We ran r2SCAN+rVV10 on an isolated sheet of SnGeSe2 (Pmc21) (1-layer slab) (remark: doubtful) and found that its EA is 3.65 eV.
We ran PBE+D3(BJ) on an isolated sheet of HfZr3S8 (P-3m1) (1-layer slab) and found that its EA is 5.30 eV.
We ran hybrid DFT (HSE06) on a (11-20) slab of ScGaN2 (P3m1) (film 8.5 angstroms in thickness) and found that its EA is 2.18 eV.
We ran DFT (LDA) on an isolated sheet of gallium(II) sulfide (P-6m2) (thickness of 2 layers) and found that its EA is 3.97 eV.
When a (110) slab of MgCdTe2 (I-42d) (film 6.9 angstroms in thickness) is calculated with PBE0@PBE, the EA is 3.02 eV.
When an isolated sheet of Sb4Se3Te3 (Pm) (1-layer slab) is calculated with DFT (LDA), the EA is 4.22 eV.
When a (001) slab of zirconium oxysulfide (P213) (film 5.7 angstroms in thickness) is calculated with DFT-PBE, the EA is 3.21 eV.
We ran DFT-PBE on the (110) surface of ScInN2 (P4/mmm) (9.1 Å film) and found that its EA is 3.65 eV.
We ran PBE+D3(BJ) on a (110) slab of zinc blende magnesium selenide (F-43m) (film 12.6 angstroms in thickness) and found that its EA is 3.53 eV.
We ran HSE06@PBE on a (001) slab of rutile hafnium oxide (film 6.4 angstroms in thickness) and found that its EA is 1.87 eV. As measured, HfO2 (phase not stated) has an electron affinity of 2.7 eV.
We ran DFT (r2SCAN) on the (001) surface of AlAs (Pa-3) (3.5 Å film) and found that its EA is 3.66 eV. Measurements on AlAs (zincblende, F-43m) find an electron affinity of 3.5 eV (298 K).
We ran DFT-PBE on a (010) slab of Ga5P4As (Cm) (film 5.9 angstroms in thickness) and found that its EA is 4.85 eV.
We ran DFT (r2SCAN) on a (11-20) slab of InBPSb (P3m1) (film 7.8 angstroms in thickness) and found that its EA is 3.90 eV.
When a (111) film of SrF2 (about 10 Å thick, with Cl for the outermost F) is calculated with DFT-PBE, the EA is 3.22 eV.
When a (10-10) slab of wurtzite indium nitride (film 6.1 angstroms in thickness) is calculated with DFT-PBEsol, the EA is 4.62 eV. Experiment gives InN (P63mc) an electron affinity of 5.8 eV.
When a film with its surfaces parallel to the (10-10) planes of zinc sulfide (roughly 13 Å in thickness, outermost S sites occupied by Se) is calculated with DFT-PBE, the EA is 3.82 eV.
We ran DFT (r2SCAN) on a sheet of WMoO6 (Pm) (2 layers) (remark: doubtful) and found that its EA is 8.14 eV.
When an isolated sheet of cadmium chloride (R-3m) (thickness of 2 layers) is calculated with PBE+D3(BJ), the EA is 4.19 eV.
When an isolated sheet of InTeI (P21/c) (thickness of 2 layers) is calculated with PBE+D3(BJ), the EA is 4.58 eV.
We ran DFT (r2SCAN) on the (010) surface of Be2CdZnTe3Se (Cm) (6.2 Å film) and found that its EA is 3.80 eV.
When an isolated sheet of aluminum chloride (C2/m) (1-layer slab) is calculated with r2SCAN+D3(BJ), the EA is 1.90 eV.
We ran PBE+D3(BJ) on a (0001) slab of ilmenite-type magnesium metastannate (R-3) (film 4.7 angstroms in thickness) and found that its EA is 2.46 eV.
When a (110) slab of chalcopyrite copper indium diselenide (film 6.1 angstroms in thickness) is calculated with HSEsol, the EA is 4.45 eV. When CuInSe2 (I-42d) is measured, the electron affinity is 4.58 eV.
We ran DFT-PBE on the neutral Se vacancy in a sheet of Ga2SeS (calculated in a cell of 48 atoms) and found that its EA is 3.88 eV.
When an isolated sheet of 3R-molybdenum ditelluride (1-layer slab) is calculated with HSE06@PBE, the EA is 3.32 eV. In the lab, MoTe2 (P63/mmc) shows an electron affinity of 4.14 eV (film, 5.6 nm, UPS valence edge combined with the Tauc gap).
We ran DFT (r2SCAN) on the (100) surface of RuSeTe (Pmn21) (7.9 Å film) and found that its EA is 4.85 eV.
We ran DFT (LDA) on the (110) surface of zinc-blende GaN (F-43m) (11.0 Å film) and found that its EA is 4.38 eV. Experiment gives GaN (P63mc) an electron affinity of 4.1 eV.
When a (11-20) slab of Al2AsSb (R3m) (film 8.5 angstroms in thickness) is calculated with hybrid DFT (HSE06), the EA is 3.94 eV.
We ran PBE0@PBE on a Se atom occupying a Te lattice site (site 3 of 6) in a sheet of Bi3SbTe6 (1 in every 12 substituted) and found that its EA is 4.12 eV.
When an isolated sheet of lead selenide is calculated with DFT-PBE (remark: doubtful), the EA is 4.50 eV.
When the (110) surface of C (Fd-3m) (18.9 Å film, hydrogen-capped) is calculated with vdW-DF2, the EA is 0.79 eV.
We ran DFT-PBEsol on a (111) slab of vacancy-ordered double perovskite cesium tin(IV) iodide (film 13.3 angstroms in thickness) and found that its EA is 5.37 eV.